Computed values

formula & space group & functional & remark & average volume per atom [Å^3/atom] & experimental value \\
\hline
WIr₈ & I4/mmm, #139 & DFT-r2SCAN & - & 14 & - \\
Cr3Ni3C2N2 & Cm & SevenNet-0 (machine-learned potential) & - & 9 & - \\
HfSn₂S₆ & P-31m, #162 & rVV10 & - & 24 & - \\
ScFe4As2 & P42/mnm & CHGNet 0.3.0 (machine-learned potential) & - & 14 & - \\
Sn₃Ge₄C & P3m1, #156 & DFT-r2SCAN & - & 24 & - \\
TaNb₂B₄ & Immm, #71 & DFT-r2SCAN & - & 10 & - \\
Y₅Cd & P4/mmm, #123 & PET-MAD-S 1.6 (machine-learned potential) & - & 31 & - \\
Po₃Bi₂ & R-3m, #166 & r2SCAN+D4 & - & 37 & - \\
LiAgSc₂Se₄ & I-4, #82 & r2SCANh & - & 27 & - \\
Nb10SeO3 & Amm2 & rVV10 & - & 17 & - \\
LiCd₃Ti₄Al₄Ga₄ & Fmm2, #42 & MACE-MPA-0 (machine-learned potential) & - & 16 & - \\
alpha-rhombohedral B & - & DFT-r2SCAN & - & 7 & volume 7.32 Å³/atom (diffraction) \\
SrTeH₆ & C2/m, #12 & DFT (LDA) & - & 20 & - \\
Pd₈SnAs₂ & P-1, #2 & DFT-r2SCAN & - & 16 & - \\
Mg₂Pd₂Ag₃Au₉ & C2, #5 & DFT-r2SCAN & - & 17 & - \\
CaZnSi₂N₄ & I-4, #82 & PBE0 & - & 11 & - \\
Rh₅CoAl₄ & P4/mmm, #123 & PET-OMat-S (machine-learned potential) & - & 13 & - \\
AuCuSn & P4/nmm, #129 & DFT-PBEsol & - & 18 & - \\
TiCuAgF₈ & P3m1, #156 & SevenNet-0 (machine-learned potential) & - & 13 & - \\
Ba₂Ga₂SnGeSb₆ & Pm, #6 & GAM & - & 37 & - \\
In₆Bi₂SbSe₃ & C2/m, #12 & DFT-PBEsol & - & 27 & - \\
BaZnOS & P3m1, #156 & DFT-r2SCAN & - & 21 & BaZnOS (Cmcm): volume 19.47 Å³/atom (240 K, diffraction) \\
Sc4Si3Ge & Cm & MACE-MPA-0 (machine-learned potential) & - & 18 & - \\
CsRbMnI₆ & F-43m, #216 & MS0 & - & 43 & - \\
Y₃Pd₂Zn & P-3m1, #164 & PET-MAD-S 1.6 (machine-learned potential) & - & 22 & - \\
ordered Mg₀.₄Cd₀.₆Te & R3m, #160 & PET-OMAD-S (machine-learned potential) & - & 34 & - \\
LaYMo₂O₈ & I-4m2, #119 & DFT-PBEsol & - & 15 & - \\
In₂AlAs₃ & Cmc2₁, #36 & DFT-r2SCAN & - & 26 & - \\
GaAlSSe₂ & Cc, #9 & DFT-r2SCAN & - & 24 & - \\
Ta₃Ru₄Al & R-3m, #166 & DFT-PBEsol & - & 15 & - \\
TiV₅Pd₃ & Fmm2, #42 & MACE-MPA-0 (machine-learned potential) & doubtful: it relaxed to a cell whose proportions differ from the given one's by over 8% & 14 & - \\
Mg₂PtAg₃O₆ & C2/m, #12 & DFT-PBEsol & - & 12 & - \\